Computed values

In$_{2}$GeSiO$_{7}$ [Cm], point defect $\mathrm{V_{O}}^{0}$ (site 5 of 5), 33-atom cell, chemical potentials of the pure elements
functional: MACE-MPA-0 (machine-learned potential)
formation energy: 5.17 eV

carbon, point defect $\mathrm{P_{C}}$ in a sheet, doped with 12.5% phosphorus
functional: HSE06
remark: doubtful
calculated largest eigenvalue gap in the neighborhood of the Fermi level: 0.872 eV

In$_{3}$GaTe$_{2}$Se$_{2}$ [P3m1]
functional: PBE+D3(BJ)
a-axis length: 4.118 angstrom
c-axis length: 17.00 angstrom

ordered Ga$_{0.5}$Al$_{1.5}$O$_{3}$ (11-20) [R-3], 4.8-Å-thick slab
functional: PBE+D3(BJ)
electron affinity: 4.01 eV

ordered Si$_{0.75}$Ge$_{0.25}$C [P-43m]
functional: GFN1-xTB (tight binding)
ΔE$_{mix}$ vs. F-43m SiC and F-43m GeC: -58.33 meV atom⁻¹

HfTiN [Cmmm], point defect $\mathrm{Pb_{Ti}}$, substitution level 1/8
functional: WC
mean density of states in a window of roughly ±0.4 eV centred on E$_{F}$: 0.515 states/eV per atom

rock-salt cesium chloride, point defect $\mathrm{S_{Cl}}$, substitution level 1/16
functional: HSE06
calculated largest eigenvalue gap in the neighborhood of the Fermi level: 3.045 eV
calculated HOMO-LUMO energy gap ΔE$_{HL}$: 1.876 eV
net spin magnetization integrated over the cell: 1 μB
maximum local spin moment: 0.508 μB
experimental value: undoped CsCl (Pm-3m): band gap 8.0 eV

Li$_{2}$AgIn$_{2}$ [R3m]
functional: r2SCAN
mean atomic volume: 19.0 A^3/atom

ordered Sc$_{0.5}$Al$_{0.5}$N (110) [P4/mmm], 6.4-Å-thick slab
functional: PBE
electron affinity: 2.45 eV

ThCr2Si2-type BaPd$_{2}$As$_{2}$ (100) [I4/mmm], 8.9-Å-thick slab
functional: vdW-DF-cx
remark: doubtful: it includes the strain energy of another functional's geometry
surface formation energy: 0.91 J/m^2

GeSSe [P3m1], 2D form, 1 monolayer
functional: LDA
energy of cleavage: 0.23 J/m^2

Hf$_{2}$SSe$_{2}$Te [P3m1], point defect $\mathrm{Sb_{Te}}$, substitution level 1/4
functional: optB88-vdW
energy of substitution: 1.30 eV

InGaS$_{3}$ [R32]
functional: HSE06@PBE
remark: doubtful: the k-points may have missed a band edge, or a crossing of bands
calculated largest eigenvalue gap in the neighborhood of the Fermi level: 1.115 eV
calculated HOMO-LUMO energy gap ΔE$_{HL}$: 1.115 eV
experimental value: InGaS3 (P61): band gap 2.73 eV (imaging spectroscopic ellipsometry)

Cs$_{7}$K$_{5}$In$_{2}$As$_{6}$ [Pm]
functional: r2SCAN+D3(BJ)-ATM
conduction-band effective mass: 0.24 m_e

CuPt-ordered Ga2PAs [R3m], neutral Cu interstitial, 28-atom cell, from the pure elements
functional: SCAN
remark: doubtful: it includes the strain energy of another functional's geometry
formation energy: 2.40 eV

CeAsS (100) [P4/nmm], 5.9-Å-thick slab
functional: PBE
calculated bandgap: 0.00 eV